Calculated properties

Q: What does r²SCAN give for Sr2BiTaO6 (C2/m)?
A: The E above hull is 46 meV atom⁻¹, the cohesive energy (E_coh) is 5.84 eV per atom, the density ρ is 7.43 g/cm³ and the formation energy with SOC is -2.702 eV per atom.

Task: estimate the r²SCAN result for CaPt2Al9 intermetallic (I41/amd).
Answer: free-carrier plasma frequency 3.31 eV, RMS Fermi velocity 4.84 ×10⁵ m/s, ρ0λ product 24.1 ×10⁻¹⁶ Ω m², min. plasma freq. 2.18 eV, ωp,max 4.83 eV and resistivity–mean free path product along the best axis 12.7 ×10⁻¹⁶ Ω m²

Task: estimate the r²SCAN result for Li2MgPd2In2 intermetallic (R-3m).
Answer: occupation n_4d per Pd atom 9.5, mean energy of the filled palladium 4d states measured from the Fermi level -3.15 eV, occupation n_5s per In atom 1.3, mean energy of the filled indium 5s states measured from the Fermi level -5.82 eV, occupation n_5p per In atom 2.6 and mean energy of the filled indium 5p states measured from the Fermi level -2.56 eV

Task: estimate the r²SCAN result for Y2O2(O2) (C2/m).
Answer: occupation n_4d per Y atom 1.2, occupied Y 4d band centre relative to the VBM -2.61 eV, occupation n_2p per O atom 4.7 and occupied O 2p band centre relative to the VBM -2.40 eV

Task: estimate the r²SCAN result for Ba4SrSb3O12 (Im-3m).
Answer: ⟨q_Bader⟩(Ba) 1.60 e, ⟨q_Bader⟩(Sr) 1.58 e, ⟨q_Bader⟩(Sb) 2.79 e and ⟨q_Bader⟩(O) -1.36 e

Q: What does r²SCAN+rVV10 give for Cs4PaSe4 (cesium protactinium selenide) (I-42m)?
A: The magnitude of the spin contribution to the protactinium magnetic moment in the presence of SOC is 0.73 Bohr magnetons and the total spin magnetic moment with spin-orbit coupling is 0.95 μB per formula unit.

Task: estimate the r²SCAN result for BaSr4Ti5O15 (barium strontium titanium oxide) (P4/mmm).
Answer: ⟨q_Bader⟩(Ba) 1.56 e, ⟨q_Bader⟩(Sr) 1.63 e, ⟨q_Bader⟩(Ti) 2.34 e and ⟨q_Bader⟩(O) -1.32 e

Task: estimate the r²SCAN+rVV10 result for NaH2SI (Pmma).
Answer: occupation n_1s per H atom 0.6, occupied H 1s band centre relative to the VBM -5.18 eV, occupation n_3p per S atom 4.5, occupation n_5p per I atom 5.7 and occupied I 5p band centre relative to the VBM -0.61 eV

Q: What does r²SCAN give for Bi2O2S (Pnnm)?
A: The occupation n_6s per Bi atom is 1.8, the occupied Bi 6s band centre relative to the VBM is -9.10 eV, the occupation n_6p per Bi atom is 1.5, the occupied Bi 6p band centre relative to the VBM is -4.02 eV, the occupation n_2p per O atom is 4.9 and the occupied O 2p band centre relative to the VBM is -3.54 eV.

Q: What does r²SCAN give for Ba2Ag2CoO2Se2 (I4/mmm)?
A: The largest magnetic moment from the spin density integrated over an atomic sphere is 2.43 Bohr magnetons.
Experiment gives it an ordered moment of 3.97 μB (for Co, 5 K, powder neutron diffraction).

Q: What does r²SCAN give for K2Hg3F8 (potassium mercury fluoride) (C2/m)?
A: The m*h,∥c is 3.3 m0 and the effective mass of holes in the b direction is 7.7 m0.

Task: estimate the r²SCAN result for LaZnGa intermetallic (P63/mmc) (remark: metallic, and in good metals electrons carry most of the heat).
Answer: Pugh's ratio B/G 1.42, longitudinal wave speed cL 4.44 km/s, shear-wave speed cs 2.67 km/s, average speed of sound 2.96 km/s, θD 308 K and minimum lattice thermal conductivity κ_min 0.66 W/m·K